Crystal & Symmetry & Case & Functional & Remark & Result & measured \\
\hline
Fe3Ni2 & I4/mmm & - & DFT-PBEsol & doubtful: it includes the strain energy of another functional's geometry & formation energy from the elements -0.01 eV atom⁻¹ & - \\
SnGeO4 & Cmmm & (010) surface, 13.3 Å film & MACE-MPA-0 (machine-learned potential) & - & E_surf 1.02 J/m2 & - \\
TaWN2(11-20) surface & P3m1 & film thickness 4.5 Å & PET-OMat-S (machine-learned potential) & - & E_surf 1.17 J/m2 & - \\
MgCuAl2(001) surface & Cmcm & film thickness 7.0 Å & DFT-PBEsol & - & density of states N(E) averaged over approximately E_F ± 0.2 eV 0.406 states/eV per atom & - \\
ordered GeTe0.25S0.75 & R3m & - & DFT-HSE06 & doubtful & theoretical bandgap energy 1.40 eV & - \\
HfSiC2(11-20) surface & P3m1 & film thickness 8.4 Å & PET-OMAD-S (machine-learned potential) & - & E_surf 1.43 J/m2 & - \\
InGa2Al2As5 & R3m & Sn substituting for As (next to 4 Al), 1 in 20 & PBE+rVV10L & doubtful & net spin magnetisation per cell 0.485 μ_B; largest on-site spin moment 0.143 μ_B & - \\
ordered GeS0.5Se0.25Te0.25(010) surface & Cm & film thickness 5.9 Å & DFT-PBEsol & - & E_surf 0.41 J/m2 & - \\
Ba4In2S5Te2(100) surface & P4/mbm & film thickness 8.5 Å & PBE0@PBE & - & ionisation energy 5.90 eV & - \\
beta-GaSe & - & sheet, 3-layer & PBE+D3 & - & electron affinity χ 3.87 eV & GaSe (phase not stated): electron affinity 3.35 eV \\
BaCl2 & Pnma & - & DFT (LDA) & - & lattice parameter a 7.630 Å; lattice parameter b 4.589 Å; c lattice constant 9.221 Å; ρ 4.284 g/cm3; ⟨d_NN⟩ 3.043 Å; average distance from Cl to its 12 nearest neighbors 3.433 Å & a = 7.865, b = 4.731, c = 9.421 Å (quoted from Brackett et al., on the paper's own axes), density 3.9 g/cm³ (given as relative density) \\
Sn2SeSO8 & - & sheet & DFT-PBEsol & doubtful & ionisation energy 7.93 eV & - \\